DFT results

crystal, symmetry, system, method, remark, result, experiment
GeSiO4, C2221, -, HSE06@PBE, -, calculated largest energy gap near the Fermi level 5.944 eV; calculated energy gap between occupied and unoccupied states 5.944 eV, -
InGa3Se3S, P3m1, "silicon on the indium site, 1 in 4", PBE+D3(BJ), -, calculated largest energy gap near the Fermi level 0.769 eV; calculated energy gap between occupied and unoccupied states 0.000 eV, -
corderoite (Hg3S2Cl2), I213, -, HSE06, -, calculated largest energy gap near the Fermi level 3.181 eV; calculated energy gap between occupied and unoccupied states 3.181 eV, band gap 2.56 eV (indirect)
In2GeSiO7, Cm, -, HSE06+D3(BJ)-ATM, -, calculated largest energy gap near the Fermi level 4.250 eV; calculated energy gap between occupied and unoccupied states 4.250 eV, -
K2WO4 (dipotassium tungstate), C2/m, "neutral oxygen vacancy (site 1 of 3), 28-atom cell", HSEsol, -, calculated largest energy gap near the Fermi level 3.778 eV; calculated energy gap between occupied and unoccupied states 3.778 eV, -
GeSi2N4, P21/m, -, AM05, -, calculated largest energy gap near the Fermi level 3.724 eV; calculated energy gap between occupied and unoccupied states 3.724 eV, -
trirutile-type magnesium tantalate, -, "zirconium on the tantalum site, 12.5% Zr", PBEsol, -, calculated largest energy gap near the Fermi level 3.062 eV; calculated energy gap between occupied and unoccupied states 0.000 eV, undoped MgTa2O6 (P42/mnm): band gap 4.28 eV (absorption edge in optical transmission)
SrZn2P2, P-3m1, "As substituting for P, 1 in 12", HSE06, -, calculated largest energy gap near the Fermi level 1.428 eV; calculated energy gap between occupied and unoccupied states 1.428 eV, "undoped SrZn2P2 (P-3m1): band gap 1.7 eV (powder, diffuse reflectance)"
indium gallium aluminum nitride In3GaAl2N6, P3m1, "neutral nitrogen vacancy (site 2 of 6), 36-atom cell", LDA, -, calculated largest energy gap near the Fermi level 0.516 eV; calculated energy gap between occupied and unoccupied states 0.000 eV, -
Al2PAs, Cm, under -3.6% of biaxial strain in the (11-20) plane ({110} on the underlying cubic axes), HSE06@PBE, -, calculated largest energy gap near the Fermi level 1.442 eV; calculated energy gap between occupied and unoccupied states 1.442 eV, -
A-lanthana, -, "phosphorus on the oxygen site (4-fold site), 16.7% P", HSE06+D4, -, calculated largest energy gap near the Fermi level 1.470 eV; calculated energy gap between occupied and unoccupied states 0.000 eV, undoped La2O3 (P-3m1): band gap 5.7 eV
GaAl6As7, Cm, "neutral As-on-Al antisite (site 3 of 6), 42-atom cell", PBE, doubtful, calculated largest energy gap near the Fermi level 0.311 eV, -
GaAl2PAs2, Cm, "neutral Cu interstitial, 36-atom cell", r2SCAN+D4, -, calculated largest energy gap near the Fermi level 1.573 eV; calculated energy gap between occupied and unoccupied states 0.000 eV, -
TiO2 (titania), P3121, "phosphorus on the oxygen site, 1 in 18", PBE, -, calculated largest energy gap near the Fermi level 0.828 eV; calculated energy gap between occupied and unoccupied states 0.701 eV, TiO2 (TiO2(B)): band gap 3.0 eV (n-type)
Ga8Se5S3, P3m1, -, r2SCAN+D3(BJ), -, calculated largest energy gap near the Fermi level 1.480 eV; calculated energy gap between occupied and unoccupied states 1.480 eV, -
fluorite-type strontium chloride, Fm-3m, -, r2SCAN, -, calculated largest energy gap near the Fermi level 5.934 eV; calculated energy gap between occupied and unoccupied states 5.934 eV, band gap 7.5 eV (Cl K and L2)
HfSnS3Se, P3m1, -, r2SCAN+rVV10, -, calculated largest energy gap near the Fermi level 0.831 eV; calculated energy gap between occupied and unoccupied states 0.831 eV, -
magnesium zinc selenide MgZnSe2, R-3m, "neutral hydrogen interstitial, 28-atom cell", r2SCAN, -, calculated largest energy gap near the Fermi level 0.936 eV; calculated energy gap between occupied and unoccupied states 0.000 eV, -
Hf3S4Se2, -, isolated sheet, PBEsol, -, calculated largest energy gap near the Fermi level 0.684 eV; calculated energy gap between occupied and unoccupied states 0.684 eV, -
SiGe, R-3m, "arsenic on the germanium site, 1 in 14", PBEsol, -, calculated largest energy gap near the Fermi level 0.369 eV; calculated energy gap between occupied and unoccupied states 0.000 eV, "Si0.5Ge0.5 (alloy, amorphous): optical gap 1.45 eV (film, hydrogenated a-Si,Ge:H, about 50 at.% Ge, glow discharge, Tauc plot)"
manganese nickel chloride MnNiCl4, -, isolated sheet, PBE, -, calculated largest energy gap near the Fermi level 1.010 eV; calculated energy gap between occupied and unoccupied states 0.689 eV, -
CdZn3S3Se, R3m, -, SCAN, -, calculated largest energy gap near the Fermi level 1.938 eV; calculated energy gap between occupied and unoccupied states 1.938 eV, -
cristobalite-like boron arsenate, -, "neutral arsenic-on-boron antisite, 30-atom cell", HSE06@PBE, -, calculated largest energy gap near the Fermi level 4.184 eV; calculated energy gap between occupied and unoccupied states 4.184 eV, -
Mg6S2Se3Te, P3m1, "chlorine on the sulfur site (site 1 of 2), 1 in 6", PBEsol, "doubtful: the moment doesn't fit the electron count, so bands are partly filled on this k-mesh", calculated largest energy gap near the Fermi level 0.920 eV; calculated energy gap between occupied and unoccupied states 0.000 eV, -